Task: estimate the r²SCAN+rVV10 result for triclinic GaPS₂Se₂ in P1.
Answer: bulk modulus B0 28 GPa

Task: estimate the DFT-r2SCAN result for tetragonal La₂Nb₂O₅S₂ in I4/mmm.
Answer: bulk modulus B0 131 GPa

Task: estimate the r²SCAN+rVV10 result for tetragonal Bi₄SnY₅ in I4/m.
Answer: bulk modulus B0 60 GPa

Q: What does r²SCAN+rVV10 give for monoclinic AsF₆Hg₂ in C2/m?
A: The bulk modulus B0 is 26 GPa.

Q: What does r²SCAN+rVV10 give for SnTe in P63/mmc?
A: The bulk modulus B0 is 43 GPa.
When SnTe (cubic, Fm-3m) is measured, the bulk modulus is 45.7 GPa (single crystal, 80 K, from single-crystal elastic constants).

Q: What does DFT-r2SCAN give for Nb4SnB2S in P-6m2?
A: The bulk modulus B0 is 172 GPa.

Q: What does DFT-r2SCAN give for CaMg6Ga6 in Immm?
A: The bulk modulus B0 is 52 GPa.

Task: estimate the DFT-r2SCAN result for cubic AlCuNiTi in F-43m.
Answer: bulk modulus B0 166 GPa

Task: estimate the DFT-r2SCAN result for tetragonal AgCo₂Sc₃ in P4/mmm.
Answer: bulk modulus B0 93 GPa

Q: What does DFT-r2SCAN give for tetragonal BiCa₂NSn in P4/mmm?
A: The bulk modulus B0 is 62 GPa.

Task: estimate the r²SCAN+U result for hübnerite (MnO₄W).
Answer: bulk modulus B0 139 GPa
Experimentally, it has a bulk modulus of 131 GPa (single crystal, high-pressure single-crystal diffraction of Macavei and Schulz).

Task: estimate the DFT-r2SCAN result for tetragonal CrSi₃Ta₄ in I4/mcm.
Answer: bulk modulus B0 206 GPa

Q: What does r²SCAN+rVV10 give for triclinic C₂₈H₂₈Cl₂Sn₂ in P-1?
A: The bulk modulus B0 is 10 GPa.

Task: estimate the r²SCAN+rVV10 result for monoclinic B₂BaSe₄ in Cc.
Answer: bulk modulus B0 32 GPa

Q: What does r²SCAN+rVV10 give for orthorhombic Ba₅Ge₂Te₂ in Cmce?
A: The bulk modulus B0 is 32 GPa.

Task: estimate the DFT-r2SCAN result for NbIr5 in Cmmm.
Answer: bulk modulus B0 344 GPa

Q: What does r²SCAN+rVV10 give for monoclinic Cl₂GaH in C2/c?
A: The bulk modulus B0 is 9 GPa.

Q: What does DFT-r2SCAN give for tetragonal Ge₄HfScZr₄ in P4/m?
A: The bulk modulus B0 is 126 GPa.

Q: What does DFT-r2SCAN give for cubic Cu₄ScZn in F-43m?
A: The bulk modulus B0 is 131 GPa.

Task: estimate the DFT-r2SCAN result for rhombohedral Cs₂F₁₂TlZn₃ in R-3m.
Answer: bulk modulus B0 51 GPa

Task: estimate the r²SCAN+rVV10 result for Ba2AlBiSb in Pmmn.
Answer: bulk modulus B0 30 GPa

Q: What does DFT-r2SCAN give for HfZr3C2Se2 in P3m1?
A: The bulk modulus B0 is 161 GPa.

Q: What does DFT-r2SCAN give for orthorhombic CrRh₆Zn₅ in Cmmm?
A: The bulk modulus B0 is 198 GPa.

Q: What does DFT-r2SCAN give for tetragonal Ge₂NiSnSr in I4mm?
A: The bulk modulus B0 is 76 GPa.